Al2CoRu (P4/mmm) by revPBE => D(E) averaged from about 0.2 eV below to about 0.2 eV above E_F 0.611 states/eV per atom, ⟨v_F⟩ 3.574 10⁵ m/s, G_H 107.1 GPa, Hill Young's modulus E_H 268.0 GPa, c11 285.1 GPa, c12 120.3 GPa
LaYO3 (P3m1), at 5 GPa by HSE06@PBE => calculated minimum direct energy gap 6.202 eV
CdPbSe2 (Cm) by AM05 => calculated minimum direct energy gap 1.335 eV
SbBiSe2Te (R3m) by SCAN (remark: doubtful: the gap is so narrow that the bands may be inverted) => harmonic mean of the directional hole effective masses 0.116 m0
alpha-SeBr, pressurized to 8 GPa by rev-vdW-DF2 (remark: doubtful) => unit cell dimension c 4.522 angstrom; vs measured: SeBr (Aea2): a = 14.069, b = 6.744, c = 5.309 Å (diffraction, on the paper's own axes)
ordered Cd0.5Mg0.5Cl2, two-dimensional (2D) nanosheet, +0.8% in-plane biaxial strain by PBE+D3(BJ) => E_strained − E_unstrained 0.512 meV/atom, average in-plane stress (tensile positive) 0.352 N/m
SnCsI2Br (P4/mmm), (001) biaxial strain, ε = +1.6% by revPBE => cell volume per atom 50.5 Å³/atom
Ca3CSe (Pm-3m) by PET-OMat-S (machine-learned potential) => cell volume per atom 24.3 Å³/atom
Ru2SrBaO6 (Imm2), (001) biaxial strain, ε = -2.4% by MACE-MPA-0 (machine-learned potential) => cell volume per atom 12.7 Å³/atom
BiSbTe4 (Pmn21) by DFT-LDA => D(E) averaged from about 0.4 eV below to about 0.4 eV above E_F 0.693 states/eV per atom
Zn4PbSe5 (I4/mmm) by GGA-PBEsol => a-axis length 3.914 angstrom, unit cell dimension c 26.91 angstrom, mass density 6.958 g/cm^3, avg. NN distance r_NN 2.592 angstrom, shortest Se nearest-neighbour distance 2.542 angstrom, longest center-to-vertex distance in the Se coordination polyhedron 2.912 angstrom
Ag3Li2 (I4/mmm), (001) biaxial strain, ε = +0.8% by MACE-MPA-0 (machine-learned potential) => cell volume per atom 16.7 Å³/atom
ZnPdTi2 (P4/mmm) by r2SCAN meta-GGA => D(E) averaged from about 0.2 eV below to about 0.2 eV above E_F 1.000 states/eV per atom, ⟨v_F⟩ 2.874 10⁵ m/s
Zn4CuAs3 (P-6m2) by PBE+D3(BJ) (remark: doubtful: it includes the strain energy of another functional's geometry) => formation energy per atom 0.13 eV atom⁻¹
NbTaNa2O6 (Pmm2), pressurized to 12 GPa by HSE06@PBE => calculated minimum direct energy gap 4.141 eV
ordered Mg0.375Zn0.625O (P3m1), ordered P3m1 structure with 12% unlike-atom pairs by GGA-PBEsol => formation energy per atom -1.92 eV atom⁻¹
MoMg2N2Br (P-6m2) by GGA-PBEsol => cell volume per atom 13.8 Å³/atom
SnSiSSe3, two-dimensional (2D) nanosheet, +2.4% in-plane biaxial strain by HSE06 hybrid DFT => calculated energy gap 0.74 eV
PtCu3 (Imm2) by GGA-PBEsol => D(E) averaged from about 0.2 eV below to about 0.2 eV above E_F 0.404 states/eV per atom, ⟨v_F⟩ 6.214 10⁵ m/s, direction-averaged Drude plasma frequency 6.272 eV, ρ_0λ averaged over transport directions 8.911 10⁻¹⁶ Ω m²
GaScAl2O6 (R3) by AM05 => conduction-band effective mass 0.46 m0
Ti3Hf2B2C3 (Cm), (010) biaxial strain, ε = -1% by GGA-PBE => longest center-to-vertex distance in the C coordination polyhedron 2.315 angstrom, perpendicular strain ε_⊥ along the (010) normal 0.410 %
AlAgCoIr (F-43m) by PET-OMat-S (machine-learned potential) => G_H 27.62 GPa, Hill Young's modulus E_H 78.48 GPa, c11 170.4 GPa, c12 162.2 GPa, c44 73.57 GPa, ν_VRH 0.421
AuNaCl2 (Amm2) by GGA-PBEsol => cell volume per atom 21.5 Å³/atom
AlB2-type NbB2 (P6/mmm) by GGA-PBE => mass density 6.838 g/cm^3, avg. NN distance r_NN 2.012 angstrom, a-axis length 3.109 angstrom, unit cell dimension c 3.324 angstrom, average distance from the Nb site to its 12 nearest neighbors 2.446 angstrom; vs measured: density 6.97 g/cm³ (hexagonal), a = 3.085, c = 3.311 Å (C32, B-rich)